Computed values

Crystal; Space group; Case; Functional; Remark; Average volume per atom [Å³ per atom]; lab value
monoclinic Al2Cu2SeTe3; C2; -; PBEsol; -; 25.3; -
orthorhombic Mo2Nb3; Fmmm; -; r2SCAN; -; 16.9; -
tetragonal ZnLiCsO2; I-4m2; -; rSCAN; -; 15.2; -
trigonal Hg4Cd2STe5; P3m1; +1.5% strain applied along the [1-100] axis; SOGGA; -; 32.6; -
rhombohedral CdHgSTe; R3m; -; PET-OMAD-S (machine-learned potential); -; 29.6; -
trigonal Pt5Se6Te4; P3m1; -; rVV10; -; 23.5; -
orthorhombic Co2YGe2; Fmmm; -; PET-OMat-S (machine-learned potential); -; 15.9; -
hexagonal Ag2B; P63/mmc; -; SCAN; -; 14.0; -
AgGa3As2S2; P-4m2; -; r2SCAN; -; 22.2; -
hexagonal Zn3PtMg3Ge2; P-62m; -; optB88-vdW; -; 17.5; -
monoclinic Li4RbCsCl6; C2/m; -; SCAN; -; 23.5; -
orthorhombic WSnO5; Amm2; -; rMS-RPBEl; -; 14.4; -
monoclinic Y4Te3SeS3; C2; -; PBEsol; -; 27.2; -
monoclinic Sb2Ti4O11; C2/m; -; PBEsol; -; 12.0; -
RbBiTe2; R-3m; -; PBEsol; -; 37.8; -
trigonal Ta2Li2SeS3; P3m1; -; PET-OMat-S (machine-learned potential); -; 16.4; -
Li2AgSn; F-43m; -; HSE06; -; 17.6; volume 17.58 Å³/atom (diffraction)
hexagonal NiHf6Ge2; P-62m; -; HSE06; -; 19.1; -
rhombohedral Al5Ga2P4Sb3; R3m; +1.5% biaxial strain parallel to (11-20); PBEsol; -; 24.3; -
hexagonal Hg2Cs4PAs; P-6m2; -; r2SCAN+SOC; -; 39.4; -
rhombohedral PtTe; R-3m; +2.4% strain applied along the [1-100] axis; r2SCAN+D3(BJ); -; 22.9; unstrained PtTe (R-3m): volume 22.65 Å³/atom (diffraction)
hexagonal BaSb; P-6m2; -; r2SCAN; -; 43.7; -
rhombohedral ZnHg2MgTe4; R3m; -; r2SCAN; -; 33.3; -
SrBr3; P-1; -; PBEsol; -; 34.5; -
rhombohedral Ga7N3As4; R3; -; PBEsol; -; 16.9; -
tetragonal GaCd2CuTe4; I-42m; -; PBEsol; -; 30.3; -
tetragonal manganese gallium nitride; P4/mmm; -; r2SCAN; not the ground state; 12.5; Mn3GaN (Pm-3m): volume 11.85 Å³/atom (diffraction)
triclinic Sc2CdSeTe3; P1; -; LDA; -; 32.1; -
tetragonal AlGaZnO4; I-4; -; PBEsol; -; 12.4; -
rhombohedral AlGeSi6; R3; -; r2SCAN; -; 19.1; -
ScFeO3; Amm2; -; PBEsol; not the ground state; 12.3; -
Pb5SnTe6; C2/m; -; r2SCAN; -; 34.5; -